Within HSE06+D3(BJ), GeSn2S6 (space group R-3) is found to have a ΔHf of -0.54 eV/atom. Within r2SCAN+rVV10, Hf2InO (space group R3m) is found to have a ΔHf of -1.41 eV/atom. Ru6Zn4SiGe (space group C2/m) was studied in optB88-vdW (remark: doubtful: it includes the strain energy of another functional's geometry), where its ΔHf equals -0.07 eV/atom. Within HSE06, MgSc3Ag2 (space group P4/mmm) is found to have a ΔHf of -0.21 eV/atom. Sn5Ge4Si3 (space group P3m1) was studied in OFR2 (remark: doubtful: it includes the strain energy of another functional's geometry), where its ΔHf equals 0.13 eV/atom. Within MACE-MPA-0 (machine-learned potential), PtSb2 (space group Fm-3m) is found to have a ΔHf of -0.27 eV/atom. Experimentally, PtSb2 (Pa-3) has a formation enthalpy of -161 kJ/mol (at 298 K, by direct synthesis calorimetry). Y3CuZn2 (space group P-3m1) was studied in r2SCAN, where its ΔHf equals -0.34 eV/atom. Within MACE-MPA-0 (machine-learned potential), Ba2BO3Cl (space group P-3m1) is found to have a ΔHf of -2.91 eV/atom. Within r2SCAN, ScAl3Ga2N6 (space group P3m1) is found to have a ΔHf of -1.30 eV/atom. Within MS-PBEl, GaAlAsSb (space group P3m1) is found to have a ΔHf of -0.28 eV/atom. CdC2N2Se2 (space group C2/c) was studied in PET-OMat-S (machine-learned potential), where its ΔHf equals 0.19 eV/atom. Ti3Pt2Au (space group P4/mmm) was studied in OFR2, where its ΔHf equals -0.69 eV/atom. Hf2NbN3 (space group Immm) was studied in r2SCAN+SOC (remark: doubtful: it includes the strain energy of another functional's geometry), where its ΔHf equals -1.65 eV/atom. Within OFR2, RuIr2Si2 (space group P-3m1) is found to have a ΔHf of -0.53 eV/atom. TiMo5Sb2 (space group P-4m2) was studied in HSE06, where its ΔHf equals -0.12 eV/atom. Within r2SCAN, Mg2CdZn2O5 (space group I-4m2) is found to have a ΔHf of -2.01 eV/atom. Within optB88-vdW, WTiSiN (space group Pmm2) is found to have a ΔHf of -0.53 eV/atom. In2Al5N4As3 (space group R3m) was studied in PBEsol, where its ΔHf equals -0.59 eV/atom. Within optPBE-vdW, RuGe2 (space group Pnnm) is found to have a ΔHf of -0.03 eV/atom. Within rMS-RPBEl, HfCuSiP (space group P4/nmm) (remark: doubtful: it includes the strain energy of another functional's geometry) is found to have a ΔHf of -0.65 eV/atom. Within RPA@r2SCAN, Pd2AlGa (space group P4/mmm) is found to have a ΔHf of -0.76 eV/atom. W3Ir5 (space group Amm2) was studied in MS2 (remark: doubtful: it includes the strain energy of another functional's geometry), where its ΔHf equals -0.33 eV/atom. Ir2Bi2SeS (space group P2_1) was studied in LDA, where its ΔHf equals -0.33 eV/atom. Within rev-vdW-DF2, CsGeSe3 (space group P-1) (remark: doubtful: it includes the strain energy of another functional's geometry) is found to have a ΔHf of -0.62 eV/atom.